{"compound": "L12 Ni3Ge", "system": "P = 12 GPa", "method": "DFT-PBE", "remark": "doubtful", "D(E) averaged from about 0.2 eV below to about 0.2 eV above EF [states/eV per atom]": 0.471}
{"compound": "anti-CdI2-type Ta2C", "system": "P = 9 GPa", "method": "DFT-PBEsol", "D(E) averaged from about 0.2 eV below to about 0.2 eV above EF [states/eV per atom]": 0.236, "Voigt–Reuss–Hill shear modulus [GPa]": 162.1, "Hill-averaged Young's modulus [GPa]": 414.2, "C11 [GPa]": 546.7, "C12 [GPa]": 196.2, "C13 [GPa]": 180.5}
{"compound": "HfZrAlN3", "space_group": "I4mm, no. 107", "method": "WC", "D(E) averaged from about 0.2 eV below to about 0.2 eV above EF [states/eV per atom]": 0.192}
{"compound": "α-Sn", "space_group": "Fd-3m, no. 227", "method": "DFT-PBE", "D(E) averaged from about 0.2 eV below to about 0.2 eV above EF [states/eV per atom]": 0.063}
{"compound": "rock-salt SnAs", "space_group": "Fm-3m", "system": "+1% uniaxial strain along [001]", "method": "PBEsol+SOC", "D(E) averaged from about 0.2 eV below to about 0.2 eV above EF [states/eV per atom]": 0.313, "Fermi-surface average of vF [10⁵ m/s]": 14.83}
{"compound": "RuNiSi4", "space_group": "P4/mmm, no. 123", "method": "DFT-PBE", "D(E) averaged from about 0.2 eV below to about 0.2 eV above EF [states/eV per atom]": 0.365}
{"compound": "fcc Pd", "method": "SCAN", "D(E) averaged from about 0.2 eV below to about 0.2 eV above EF [states/eV per atom]": 2.022, "Fermi-surface average of vF [10⁵ m/s]": 2.993}
{"compound": "HfAu2Al", "space_group": "Fm-3m", "system": "on the lattice of HfAu2In", "method": "DFT-PBEsol", "D(E) averaged from about 0.2 eV below to about 0.2 eV above EF [states/eV per atom]": 0.325, "Fermi-surface average of vF [10⁵ m/s]": 7.768}
{"compound": "Pd2AuInSn", "space_group": "P3m1, no. 156", "method": "r²SCAN+SOC", "D(E) averaged from about 0.2 eV below to about 0.2 eV above EF [states/eV per atom]": 0.377}
{"compound": "fluorite-type LuH2", "system": "(001)-plane biaxial strain: +2.25%", "method": "LDA (VWN)+SOC", "D(E) averaged from about 0.2 eV below to about 0.2 eV above EF [states/eV per atom]": 0.203, "Fermi-surface average of vF [10⁵ m/s]": 6.908}
{"compound": "CuAl", "space_group": "P3m1, no. 156", "method": "optB86b-vdW", "D(E) averaged from about 0.2 eV below to about 0.2 eV above EF [states/eV per atom]": 0.288, "Fermi-surface average of vF [10⁵ m/s]": 8.095}
{"compound": "Hf", "space_group": "Fm-3m", "method": "DFT-PBEsol", "D(E) averaged from about 0.2 eV below to about 0.2 eV above EF [states/eV per atom]": 1.419, "Fermi-surface average of vF [10⁵ m/s]": 4.817, "Voigt–Reuss–Hill shear modulus [GPa]": 49.10, "Hill-averaged Young's modulus [GPa]": 128.0, "energy relative to hcp [meV per atom]": 70.00, "Hill-averaged Poisson ratio": 0.304, "measured": "Hf (P63/mmc): shear modulus = 56 GPa (293 K); Hf (hcp, P63/mmc): Young's modulus = 138 GPa (294 K), Poisson's ratio = 0.26 (298 K)"}
{"compound": "fcc Al", "method": "DFT-PBEsol", "D(E) averaged from about 0.2 eV below to about 0.2 eV above EF [states/eV per atom]": 0.391, "Fermi-surface average of vF [10⁵ m/s]": 14.94, "direction-averaged Drude plasma frequency [eV]": 12.43, "direction-averaged ρλ [10⁻¹⁶ Ω m²]": 5.055, "measured": "plasma energy = 14.98 eV, product of resistivity and mean free path = 7.6 10⁻¹⁶ Ω m² (single crystal, by Fuchs' model, residual resistivity against thickness)"}
{"compound": "Ti2Ga", "space_group": "P6_3/mmc, no. 194", "system": "(0001)-plane biaxial strain: -4.5%", "method": "PBE+SOC", "D(E) averaged from about 0.2 eV below to about 0.2 eV above EF [states/eV per atom]": 0.916}
{"compound": "LaRu2Ge2", "space_group": "I4/mmm, no. 139", "method": "PW91", "D(E) averaged from about 0.2 eV below to about 0.2 eV above EF [states/eV per atom]": 0.473}
{"compound": "SrIr2", "space_group": "Fd-3m, no. 227", "method": "DFT-PBE", "D(E) averaged from about 0.2 eV below to about 0.2 eV above EF [states/eV per atom]": 1.008}
{"compound": "3R-CaSi2", "space_group": "R-3m", "system": "+2.4% uniaxial strain along [11-20]", "method": "DFT-PBEsol", "D(E) averaged from about 0.2 eV below to about 0.2 eV above EF [states/eV per atom]": 0.246, "Fermi-surface average of vF [10⁵ m/s]": 4.226, "direction-averaged Drude plasma frequency [eV]": 2.506, "direction-averaged ρλ [10⁻¹⁶ Ω m²]": 39.65, "strain energy per atom [meV per atom]": 4.082, "uniaxial stress (tension positive) [GPa]": 2.527}
{"compound": "rock-salt ScP", "space_group": "Fm-3m", "system": "at 4 GPa", "method": "DFT-PBE", "D(E) averaged from about 0.2 eV below to about 0.2 eV above EF [states/eV per atom]": 0.128, "direction-averaged Drude plasma frequency [eV]": 3.197, "direction-averaged ρλ [10⁻¹⁶ Ω m²]": 36.07}
{"compound": "Rb", "space_group": "Im-3m, no. 229", "system": "P = 4 GPa", "method": "AM05", "D(E) averaged from about 0.2 eV below to about 0.2 eV above EF [states/eV per atom]": 0.939, "Fermi-surface average of vF [10⁵ m/s]": 5.672}
{"compound": "kotulskite (PdTe)", "space_group": "P6_3/mmc, no. 194", "system": "-2.4% [0001] uniaxial strain", "method": "DFT-PBEsol", "D(E) averaged from about 0.2 eV below to about 0.2 eV above EF [states/eV per atom]": 0.497, "Fermi-surface average of vF [10⁵ m/s]": 6.138, "direction-averaged Drude plasma frequency [eV]": 6.218, "intraband plasma frequency ωp (E ∥ ab) [eV]": 5.728, "unscreened plasma frequency along c [eV]": 7.098, "direction-averaged ρλ [10⁻¹⁶ Ω m²]": 9.276}
{"compound": "A15 V3Ge", "space_group": "Pm-3n, no. 223", "method": "DFT-PBEsol", "D(E) averaged from about 0.2 eV below to about 0.2 eV above EF [states/eV per atom]": 1.478}
{"compound": "MoSi2-type Ti2Pd", "space_group": "I4/mmm, no. 139", "method": "vdW-DF-cx", "D(E) averaged from about 0.2 eV below to about 0.2 eV above EF [states/eV per atom]": 0.616, "Fermi-surface average of vF [10⁵ m/s]": 4.237}
{"compound": "HfZr2C3", "space_group": "I4/mmm, no. 139", "method": "DFT-PBE", "D(E) averaged from about 0.2 eV below to about 0.2 eV above EF [states/eV per atom]": 0.140}
{"compound": "WRuSi", "space_group": "F-43m, no. 216", "method": "DFT-PBEsol", "remark": "doubtful", "D(E) averaged from about 0.2 eV below to about 0.2 eV above EF [states/eV per atom]": 0.083}
{"compound": "ThCr2Si2-type BaPd2As2", "method": "DFT (r2SCAN)", "D(E) averaged from about 0.2 eV below to about 0.2 eV above EF [states/eV per atom]": 0.414, "direction-averaged Drude plasma frequency [eV]": 4.872, "intraband plasma frequency ωp (E ∥ ab) [eV]": 4.398, "unscreened plasma frequency along c [eV]": 5.702, "direction-averaged ρλ [10⁻¹⁶ Ω m²]": 14.29, "ρ0λ within the basal plane [10⁻¹⁶ Ω m²]": 16.84}
{"compound": "TaGeSi", "space_group": "P4/nmm", "system": "on the lattice of WGeSi", "method": "DFT (r2SCAN)", "D(E) averaged from about 0.2 eV below to about 0.2 eV above EF [states/eV per atom]": 0.243, "direction-averaged Drude plasma frequency [eV]": 5.981, "intraband plasma frequency ωp (E ∥ ab) [eV]": 6.362, "unscreened plasma frequency along c [eV]": 5.134, "direction-averaged ρλ [10⁻¹⁶ Ω m²]": 12.73, "ρ0λ within the basal plane [10⁻¹⁶ Ω m²]": 11.56}
{"compound": "TaCo2Al", "space_group": "P4/mmm, no. 123", "system": "in the TaRu2Al lattice", "method": "AM05", "D(E) averaged from about 0.2 eV below to about 0.2 eV above EF [states/eV per atom]": 0.765, "Fermi-surface average of vF [10⁵ m/s]": 2.354, "spin polarization near EF [%]": 10.01, "largest atomic spin magnetic moment [μ_B]": 0.900, "measured": "unstrained TaCo2Al (Fm-3m): ordered moment = 0.75 μB (for Co)"}
{"compound": "PbTe", "space_group": "P-6m2", "method": "DFT (r2SCAN)", "D(E) averaged from about 0.2 eV below to about 0.2 eV above EF [states/eV per atom]": 0.258, "Fermi-surface average of vF [10⁵ m/s]": 5.118}
{"compound": "LaRuC", "space_group": "P4/nmm", "method": "DFT (r2SCAN)", "D(E) averaged from about 0.2 eV below to about 0.2 eV above EF [states/eV per atom]": 0.854, "Voigt–Reuss–Hill shear modulus [GPa]": 30.63, "Hill-averaged Young's modulus [GPa]": 79.33, "C11 [GPa]": 141.5, "C12 [GPa]": 60.82, "C13 [GPa]": 37.57}
{"compound": "TiVC2", "space_group": "P4/mmm, no. 123", "method": "DFT-PBE", "D(E) averaged from about 0.2 eV below to about 0.2 eV above EF [states/eV per atom]": 0.415, "Fermi-surface average of vF [10⁵ m/s]": 4.423}
{"compound": "MoSiC2", "space_group": "P63mc", "system": "on the lattice of ZrSiC2", "method": "MS2", "remark": "doubtful", "D(E) averaged from about 0.2 eV below to about 0.2 eV above EF [states/eV per atom]": 0.382}
{"compound": "B2 RuAl", "space_group": "Pm-3m, no. 221", "method": "RPBE", "D(E) averaged from about 0.2 eV below to about 0.2 eV above EF [states/eV per atom]": 0.833, "Fermi-surface average of vF [10⁵ m/s]": 5.342, "direction-averaged Drude plasma frequency [eV]": 7.590, "direction-averaged ρλ [10⁻¹⁶ Ω m²]": 5.677}